First-principles data

At the DFT-r2SCAN level, HfSSe (space group P3m1) shows a computed smallest direct gap of 1.920 eV.

At the DFT-PBE level, a sheet of WMoTe₄ shows an EA of 3.55 eV.

At the PET-MAD-S 1.6 (machine-learned potential) level, TiSi (titanium monosilicide) (space group Cmmm) (ε_[001] = +1.6%, uniaxial) (remark: without LO-TO splitting) shows a highest-frequency Γ mode without LO–TO splitting of 351 cm⁻¹.

According to DFT-PBEsol, LaGe2TaO6 (space group P4/mmm) has an average DOS within approximately ±0.2 eV of the Fermi level of 0.297 states/eV per atom.

According to DFT-r2SCAN, TiSi2-type titanium digermanide (under biaxial strain of -1.5% in the (001) plane) has a volume of 15.5 A^3/atom. In the lab, unstrained TiGe2 (Fddd) shows a volume of 15.97 Å³/atom (diffraction).

At the Stillinger-Weber (force field) level, CdHgSe₂ (space group P4̄m2) (under biaxial strain of -1.5% in the (001) plane) shows a wavenumber of the lowest-lying optical phonon at the Brillouin zone centre (negative if imaginary) of 82.50 cm⁻¹.

At the DFT-PBEsol level, Li₂BiNbO₆ (space group R3) (ε_[0001] = +0.5%, uniaxial) shows a mean transverse strain ε_trans of -0.146 %.

At the DFT-PBE level, HfZrVNb₂N₅ (space group Imm2) shows a volume of 10.9 A^3/atom.

At the DFT (LDA) level, TaN (tantalum nitride) (space group P6₃/mmc) shows an average DOS within approximately ±0.2 eV of the Fermi level of 0.171 states/eV per atom and an average Fermi velocity of 4.416 10⁵ m/s.

At the Stillinger-Weber (force field) level, Cd₂STe (space group P3m1) (under biaxial strain of +1% in the (0001) plane) shows a volume of 29.5 A^3/atom.

At the DFT-PBE level, MnSe (space group R-3m) (at 4 GPa) shows a magnetic moment of 0.00 μ_B/atom.

At the RPBE level, Ga₆Al₂NP₇ (space group Pm) (under biaxial strain of +1.6% in the (100) plane) shows a computed smallest direct gap of 0.836 eV.

At the HSE06@PBE level, ZnCd₃S₄ (space group Cm) (ε_[001] = +1%, uniaxial) shows a computed band gap of 2.27 eV.

According to DFT (LDA), alpha-LiFeO2-type lithium indium oxide (under biaxial strain of +3.6% in the (001) plane) has an elastic strain energy of 19.57 meV atom⁻¹ and a ⟨σ∥⟩ (tension positive) of 7.650 GPa.

According to DFT-PBEsol, BaSnO₂Te (space group P4/mmm) (remark: doubtful) has an average DOS within approximately ±0.2 eV of the Fermi level of 0.257 states/eV per atom.

At the DFT-PBEsol level, rocksalt cesium fluoride (under biaxial strain of +1% in the (001) plane) (remark: without LO-TO splitting) shows a highest-frequency Γ mode without LO–TO splitting of 122 cm⁻¹. When CsF (Fm-3m) is measured, the highest zone-centre phonon is 127 cm⁻¹ (film, far-infrared transmission).

At the SevenNet-0 (machine-learned potential) level, WGeSi (space group I4mm) shows a volume of 14.5 A^3/atom.

According to DFT-PBEsol, GeSiO₄ (space group Fmmm) (under an applied pressure of 16 GPa) has an electron band mass of 0.62 m₀.

According to DFT-PBEsol, NiCu (space group Pm3̄m) has a bulk elastic modulus of 193 GPa.

According to MACE-MPA-0 (machine-learned potential), CuBiO₂ (space group P4mm) (remark: without LO-TO splitting) has a highest-frequency Γ mode without LO–TO splitting of 420 cm⁻¹.

According to DFT-PBE, L12 lanthanum tristannide has a Drude ħω_p (rms average over x, y and z) of 6.783 eV and a ⟨ρλ⟩ (orientational average) of 9.929 10⁻¹⁶ Ω m².

According to DFT-PBE, β-cristobalite silica (space group I4̄2d) (under an applied pressure of 7.5 GPa) (remark: without LO-TO splitting) has a highest-frequency Γ mode without LO–TO splitting of 1037 cm⁻¹. When SiO2 (rutile (stishovite), P42/mnm) at ambient pressure is measured, the highest zone-centre phonon is 967 cm⁻¹ (Raman scattering).

According to DFT-PBEsol, MgZnSi₂N₄ (space group P2₁) (ε_[100] = +1.6%, uniaxial) has an electron band mass of 0.35 m₀.

At the DFT-PBEsol level, spinel magnesium chromite (ε_[111] = -2.4%, uniaxial) (remark: not the ground state) shows an electron band mass of 0.98 m₀.